Computed values

Crystal  Symmetry  Theory  Result  experimental value
Ba2 Cl1 Cs1 S4 Sn1  #14  B3LYP  lattice constant a 10.139 Å; lattice constant b 9.124 Å; lattice constant c 13.002 Å; cell angle β 91.27 degrees  -
Al1 Cu1 Te2  #122  PBE0  formation energy -0.5 eV per atom  -
B1 K1 O2  #167  r²SCAN0  formation energy -2.5 eV per atom  formation enthalpy -994.96 kJ/mol (298 K)
Br3 In1  #12  r²SCANh  volume 33 Å³ per atom  volume 30.33 Å³/atom (diffraction)